DFT results

A (010) slab of SnIrSe (space group P21/c) was studied in r2SCAN, where its surface energy equals 1.18 J/m2.
CuZn2AlSe4 (space group I-42m) was studied in Boltzmann equation in r²SCAN, where its coherence fraction κC/(κP + κC) at room temperature from r2SCAN BTE calculations equals 1.52 %, its ratio of maximum to minimum directional lattice thermal conductivity at room temperature from the Boltzmann transport equation with the r2SCAN functional equals 1.05, its lattice thermal conductivity along the least conductive direction at room temperature (BTE, r2SCAN) equals 8.21 W m-1 K-1, its average frequency-normalised phonon linewidth at room temperature (Boltzmann transport, r2SCAN) equals 1.38 % and its directionally averaged lattice contribution to the thermal conductivity at room temperature (DFT, r2SCAN) equals 8.34 W m-1 K-1.
zinc-blende GaP (space group F-43m) was studied in r²SCAN, at 300 K with vibrations, where its V(300 K) from r2SCAN with phonon contributions equals 20.40 A^3/atom. Experiment gives it a volume of 20.24 Å³/atom (diffraction).
A (10-11) slab of K4MnBr6 (space group R-3c) was studied in r2SCAN, where its surface energy equals 0.21 J/m2.